DFT results

PBE+D3(BJ) gives InAl2GaSe6 [Cm] an a of 17.03 Å, a lattice constant b of 3.846 Å, a lattice constant c of 7.394 Å, a volumetric mass density of 4.987 g cm⁻³, an average nearest-neighbor distance ⟨dNN⟩ of 2.448 Å and an angle β between the conventional lattice vectors a and c of 101.5 degrees.

DFT (PBEsol) gives MnPdTe2 [P-3m1] an a of 4.127 Å, a lattice constant c of 5.692 Å, a volumetric mass density of 8.237 g cm⁻³, an average nearest-neighbor distance ⟨dNN⟩ of 2.768 Å and a smallest interatomic separation of 2.761 Å.

DFT (PBEsol) gives a Ge_Ga center in Ag2GaAlSe4 [I-4] (1 in 4) an a of 5.931 Å, a lattice constant c of 11.15 Å, an avg. dopant–NN distance (4 neighbors) of 2.529 Å and a volume change per atom of 0.892 %.

DFT (r2SCAN) gives a C_B center (site 2 of 3) in ThTiB4 [Cmmm] (3.12% C) an a of 7.561 Å, a lattice constant b of 9.694 Å, a lattice constant c of 3.718 Å, an avg. dopant–NN distance (3 neighbors) of 1.879 Å and a volume change per atom of -0.653 %.

PBE+D3(BJ) predicts that an As_Se center in NbWS3Se [P3m1] (11.1% As) has an a of 3.263 Å, a lattice constant c of 12.08 Å, an avg. dopant–NN distance (3 neighbors) of 2.559 Å and a volume change per atom of -0.244 %.

DFT (PBEsol) gives alpha-Cs3Sb2Cl9 [P321] an a of 7.542 Å and a lattice constant c of 9.235 Å. When Cs3Sb2Cl9 (P321) is measured, a = 7.633, c = 9.345 Å (diffraction).

DFT (LDA) predicts that HfWN [P31m] has an a of 5.236 Å and a lattice constant c of 4.937 Å.

DFT (PBEsol) gives a Pd_Cu center in MgCu4Sn [F-43m] (1 in 16) an a of 7.001 Å, an avg. dopant–NN distance (6 neighbors) of 2.563 Å and a volume change per atom of 1.335 %.

DFT (PBEsol) predicts that a Ge_P center (next to 3 Al and 1 In) in CuPt-ordered In0.5Al0.5P [R3m] (1 in 14) has an a of 4.013 Å, a lattice constant c of 19.79 Å, an avg. dopant–NN distance (4 neighbors) of 2.495 Å and a volume change per atom of 0.893 %.

DFT (PBEsol) gives In substituting for Ag in W4Ag [I4/mmm] (1 in 5) an a of 3.224 Å, a lattice constant c of 15.50 Å, an avg. dopant–NN distance (14 neighbors) of 2.986 Å and a volume change per atom of 0.834 %.

DFT (PBEsol) gives HfTa2C3 [I4/mmm] an a of 3.177 Å, a lattice constant c of 13.45 Å, a volumetric mass density of 14.10 g cm⁻³, an average nearest-neighbor distance ⟨dNN⟩ of 2.223 Å and a smallest interatomic separation of 2.213 Å.

DFT (PBE) gives Hg substituting for Ga (next to 3 P and 1 Sb) in Ga5P2As2Sb [Cm] (1 in 15) an a of 7.029 Å, a lattice constant b of 4.061 Å, a lattice constant c of 16.94 Å, an avg. dopant–NN distance (4 neighbors) of 2.625 Å and a volume change per atom of 0.771 %.

DFT (PBE) gives WIrO4 [Cmmm] an a of 6.603 Å, a lattice constant b of 6.758 Å, a lattice constant c of 3.048 Å, a volumetric mass density of 10.74 g cm⁻³, an average nearest-neighbor distance ⟨dNN⟩ of 1.987 Å and a smallest interatomic separation of 1.942 Å.

DFT (PBEsol) predicts that Hg substituting for Al in K2AlF5 [P4/mmm] (1 in 4) has an a of 5.897 Å, a lattice constant c of 3.918 Å, an avg. dopant–NN distance (6 neighbors) of 2.155 Å and a volume change per atom of 5.451 %.

DFT (PBE) predicts that TaSi2 [I4/mmm] has an a of 3.284 Å, a lattice constant c of 8.214 Å, a volumetric mass density of 8.891 g cm⁻³, an average nearest-neighbor distance ⟨dNN⟩ of 2.688 Å and a smallest interatomic separation of 2.681 Å. Experimentally, TaSi2 (P6222) has a density of 9.08 g/cm³.

DFT (PBE) gives a Sb_Bi center in half-Heusler GdPtBi (1 in 8) an a of 6.773 Å, an avg. dopant–NN distance (4 neighbors) of 2.870 Å and a volume change per atom of -0.690 %.